Computed values

At the PBEsol level, CsCl-type GaCo (remark: without LO-TO splitting) shows an ω_max(Γ) of 244 cm⁻¹.

According to PBEsol, AuCuSn2 in P-3m1 (remark: without LO-TO splitting) has an ω_max(Γ) of 210 cm⁻¹.

At the PBEsol level, InBP₂ in R3m (remark: without LO-TO splitting) shows an ω_max(Γ) of 719 cm⁻¹.

At the PBEsol level, NiAlBN in P4/nmm (remark: without LO-TO splitting) shows an ω_max(Γ) of 1374 cm⁻¹.

According to PBEsol, CsCl-type ZnY (-3% [001] uniaxial strain) (remark: without LO-TO splitting) has an ω_max(Γ) of 151 cm⁻¹.

At the PET-OMat-S (machine-learned potential) level, TaHfC₂ in P4/mmm (remark: without LO-TO splitting) shows an ω_max(Γ) of 625 cm⁻¹.

At the PBEsol level, TlYTe2 in R-3m (remark: without LO-TO splitting) shows an ω_max(Γ) of 177 cm⁻¹.

At the PBEsol level, CdMgTe₂ in R3m (remark: without LO-TO splitting) shows an ω_max(Γ) of 249 cm⁻¹.

At the PBEsol level, NaInSe2 in I4/mcm (remark: without LO-TO splitting) shows an ω_max(Γ) of 235 cm⁻¹.

According to PBEsol, dimagnesium silicide in Fm3̄m (remark: without LO-TO splitting) has an ω_max(Γ) of 282 cm⁻¹. In experiments on it, the highest zone-centre phonon is 266.9 cm⁻¹ (300 K, infrared-active TO mode).

According to PET-OMAD-S (machine-learned potential), TiSiO4 in F-43m (remark: without LO-TO splitting) has an ω_max(Γ) of 1057 cm⁻¹.

At the PBEsol level, calcium magnesium nitride in P3̄m1 (remark: without LO-TO splitting) shows an ω_max(Γ) of 494 cm⁻¹.